Calculated properties

Calculations on trigonal Pb3HfZrTiO9 (P3m1) ((0001)-plane biaxial strain: +2%, cell clamped out of plane) with GLLB-SC yield a theoretical VBM–CBM gap of 4.6 eV. With GGA-PBEsol, we obtain for Ti4AlN3 (P63/mmc) (+1.6% biaxial strain in the (0001) plane) a strain energy of 7.961 meV per atom and a mean in-plane stress σ∥ (positive = tensile) of 7.220 GPa. With GGA-PBE, we obtain for K2Na3Ag3Se4 (Cm) a heat of formation of -0.7 eV atom⁻¹. With AM05, we obtain for B2 W0.5Mo0.5 (starting from the P4/mmm structure) a bulk modulus B of 307 GPa. In the lab, unstrained AgAl (R-3m) shows a volume of 17.18 Å³/atom (diffraction). Calculations on monoclinic Ag-Al compound AgAl (Pm) (biaxially strained by +1.5% in the (001) plane) with PET-OMAD-S (machine-learned potential) yield a volume of 16 Å³ per atom. When HgMn (Pm-3m) is measured, a = 3.314 Å (CsCl type, powder, 291 K, X-ray diffraction). With GGA-PBEsol, we obtain for CsCl-type HgMn (Pm-3m) a D_calc of 12.53 g/cm^3, an average nearest-neighbor distance of 2.802 Å, an a of 3.236 Å and an average nearest-neighbor distance at the 12-coordinate Hg site of 2.947 Å. With SevenNet-0 (machine-learned potential), we obtain for monoclinic PbGeSi2O8 (C2) a volume of 16 Å³ per atom. Calculations on tetragonal SrGeTi2O6 (P4mm) with GGA-PBEsol yield a harmonic mean of the directional hole effective masses of 0.633 mₑ. Calculations on a sheet of TaRhTe4 with DFT-LDA yield a theoretical VBM–CBM gap of 0.0 eV. As measured, unstrained AlF3 (R-3c) has a band gap of 11.0 eV (approximate value). With HSE06@PBE, we obtain for α-AlF3 (R-3c) (+0.75% shear strain between [1-100] and [11-20]) a theoretical VBM–CBM gap of 10.2 eV. Calculations on hexagonal Gd-Cu-Al compound GdCuAl (P63/mmc) with PET-OMat-S (machine-learned potential) yield a bulk modulus B of 68 GPa. Calculations on Se (C2/m) (at 1 GPa) with r²SCAN yield a longest center-to-vertex distance in the Se coordination polyhedron of 3.104 Å and a volume strain εV of -1.778 %.